DFT (r2SCAN) run on post-perovskite MgGeO3 (space group Cmcm) finished: E_onset (α = 10 μm⁻¹) = 5.212 eV, optical reflectivity at a wavelength of 589 nm = 9.949 %, index of refraction at 589 nm = 1.921, extinction coefficient k at 589 nm = 0.000, index of refraction at 193 nm = 2.192, extinction coefficient k at 193 nm = 0.244; vs measured: MgGeO3 (phase not stated): refractive index 1.755 (at 589 nm, middle principal value)
DFT (PBEsol) run on MoPt3 (space group Pm-3m) finished: volume = 15 Å³ per atom
RPA@r2SCAN run on GeGaBiSe (space group P3m1) finished: ΔHf = -0.2 eV atom⁻¹
PET-MAD-S 1.6 (machine-learned potential) run on A15 Mo3Si (space group Pm-3n) finished: volume = 15 Å³ per atom; vs measured: volume 14.64 Å³/atom (diffraction)